Measurements on bulk HfS2 (P-3m1) find a band gap of 2.06 eV (20 K, transmittance and thermoreflectance). When a two-dimensional (2D) nanosheet of 1T-hafnium disulfide (3 layers) is calculated with HSE06@PBE, the computed Eg is 2.00 eV.
When the (11-20) surface of GeSi2 [P3m1] (5.9 Å film, hydrogen-capped) is calculated with DFT (PBE), the computed Eg is 1.50 eV.
Experimentally, FeSi (P213) has a band gap of 0.06 eV (cubic, approximate, below 100 K; gap closes at higher temperature). We ran hybrid DFT (HSE06) on epsilon-iron monosilicide (remark: doubtful: the step to a band edge, which was taken from another method's bands, may not hold here) and found that its computed Eg is 1.43 eV.
As measured, ZnIn2Se4 (I-42m) has a band gap of 1.82 eV (film, 293 K, optical absorption). When the defect stannite zinc indium selenide (101) surface [I-42m] (15.3 Å film) is calculated with HSE06@PBE, the computed Eg is 1.77 eV.
We ran DFT (LDA) on the PtPd3Ni2Si3 (010) surface [Amm2] (5.3 Å film) and found that its computed Eg is 0.00 eV.
As measured, InS (orthorhombic, Pnnm) has a band gap of 2.07 eV (4.2 K). We ran GLLB-SC on indium monosulfide (InS) [P6_3/mmc] and found that its computed Eg is 1.66 eV.
When Li4Cu3AgS4 [I-42m] is calculated with DFT (r2SCAN), the computed Eg is 0.64 eV.
When BaC2N2S2 [C2/c] is calculated with DFT (LDA), the computed Eg is 3.71 eV.
When a (001) film of FeB (about 8 Å thick, with Mn for the outermost Fe) is calculated with DFT (PBE), the computed Eg is 0.00 eV.
As measured, SiC (phase not stated) has a band gap of 2.3 eV (298 K, one of two polymorphs). We ran PBEsol+D3 on SiC [Pmma] and found that its computed Eg is 0.00 eV.
We ran HSE06@PBE on the (11-20) surface of InAlPSb [R3m] (6.5 Å film) and found that its computed Eg is 0.99 eV.
We ran DFT (PBE) on the YAlN2 (11-20) surface [P3m1] (5.2 Å film) and found that its computed Eg is 1.45 eV.